Sr2KAsI2 [P-6m2]
functional: PBEsol
length of lattice vector a: 4.495 Å
c: 12.70 Å
ρ_calc: 4.060 g/cm^3
nearest-neighbor distance averaged over all atoms: 3.281 Å

PbSrGe2O6 [P4/mmm], ε_[001] = +1.5%, uniaxial
functional: PBEsol
length of lattice vector a: 5.379 Å
c: 3.882 Å
ρ_calc: 7.926 g/cm^3
nearest-neighbor distance averaged over all atoms: 2.067 Å
minimum distance from Sr to its nearest neighbors: 2.689 Å
longest Sr–neighbour distance in the first coordination sphere: 2.697 Å

lead hafnium titanium oxide (Pb2HfTiO6) [P4/mmm], at a pressure of 6 GPa
functional: r2SCAN
length of lattice vector a: 4.013 Å
c: 7.943 Å
ρ_calc: 9.563 g/cm^3
nearest-neighbor distance averaged over all atoms: 2.124 Å
minimum distance from Ti to its nearest neighbors: 1.897 Å
longest Ti–neighbour distance in the first coordination sphere: 2.007 Å

lithium silver oxide (LiAg7O4) [C2/m]
functional: PBEsol
length of lattice vector a: 6.384 Å
c: 9.133 Å
ρ_calc: 6.925 g/cm^3
nearest-neighbor distance averaged over all atoms: 1.973 Å
β angle of the conventional unit cell: 90.83 degrees

β-lithium gallium oxide, ε_biax = -0.5% in the (010) plane
functional: PBE
length of lattice vector a: 5.436 Å
lattice parameter b: 6.464 Å
c: 5.060 Å
ρ_calc: 4.059 g/cm^3
nearest-neighbor distance averaged over all atoms: 1.899 Å
minimum distance from Li to its nearest neighbors: 1.986 Å
measured: LiGaO2 (orthorhombic wurtzite-like, Pna21): a = 5.402, b = 6.372, c = 5.007 Å (300 K, Pna21 setting, on the paper's own axes); unstrained LiGaO2 (orthorhombic, class 2mm, Pna21): density 4.19 g/cm³

aluminum hafnium zirconium carbide (Al4HfZrC5) [R3m], at a pressure of 4.5 GPa
functional: LDA
length of lattice vector a: 3.280 Å
c: 40.19 Å
ρ_calc: 5.823 g/cm^3
nearest-neighbor distance averaged over all atoms: 2.053 Å
minimum distance from Al to its nearest neighbors: 1.914 Å
longest Al–neighbour distance in the first coordination sphere: 2.141 Å

Fe-Co-Ni compound Fe5CoNi4 [P2/m], ε_biax = +0.5% in the (001) plane
functional: PBEsol
length of lattice vector a: 4.335 Å
lattice parameter b: 2.473 Å
c: 10.21 Å
ρ_calc: 8.793 g/cm^3
nearest-neighbor distance averaged over all atoms: 2.467 Å
minimum distance from Ni to its nearest neighbors: 2.466 Å

cadmium manganese telluride (CdMn3Te4) [R3m], ε_biax = +2.4% in the (0001) plane
functional: PBE
length of lattice vector a: 4.671 Å
c: 43.40 Å
ρ_calc: 4.785 g/cm^3
nearest-neighbor distance averaged over all atoms: 2.777 Å
minimum distance from Cd to its nearest neighbors: 2.872 Å
longest Cd–neighbour distance in the first coordination sphere: 2.873 Å

GaInO3 II, ε_[0001] = +1.5%, uniaxial
functional: PBEsol
length of lattice vector a: 3.314 Å
c: 12.24 Å
ρ_calc: 6.631 g/cm^3
nearest-neighbor distance averaged over all atoms: 1.998 Å
minimum distance from In to its nearest neighbors: 2.195 Å
longest In–neighbour distance in the first coordination sphere: 2.195 Å
measured: unstrained GaInO3 (P63/mmc): a = 3.31, c = 12.039 Å (database record of J. Inorg. Nucl. Chem. 30)

ZrTiO4 [P-4m2]
functional: r2SCAN
length of lattice vector a: 3.495 Å
c: 5.198 Å
ρ_calc: 5.310 g/cm^3
nearest-neighbor distance averaged over all atoms: 1.987 Å
minimum distance from Zr to its nearest neighbors: 2.016 Å
longest Zr–neighbour distance in the first coordination sphere: 2.016 Å
measured: ZrTiO4 (orthorhombic, Pbcn): density 5.15 g/cm³ (theoretical density from unit cell)

zinc blende gallium(III) nitride, ε_[111] = +1.5%, uniaxial
functional: PBE
length of lattice vector a: 4.565 Å
ρ_calc: 5.848 g/cm^3
nearest-neighbor distance averaged over all atoms: 1.973 Å
minimum distance from Ga to its nearest neighbors: 1.973 Å
longest Ga–neighbour distance in the first coordination sphere: 1.988 Å
mean strain normal to the load axis: -0.241 %
measured: unstrained GaN (cubic, F-43m): a = 4.52 Å (300 K); unstrained GaN (zincblende, F-43m): density 6.08 g/cm³

silver gallium ditelluride (AgGaTe2) [Fdd2]
functional: PBEsol
length of lattice vector a: 8.860 Å
lattice parameter b: 8.863 Å
c: 12.13 Å
ρ_calc: 6.038 g/cm^3
nearest-neighbor distance averaged over all atoms: 2.661 Å
measured: AgGaTe2 (chalcopyrite, I-42d): density 6.05 g/cm³ (X-ray)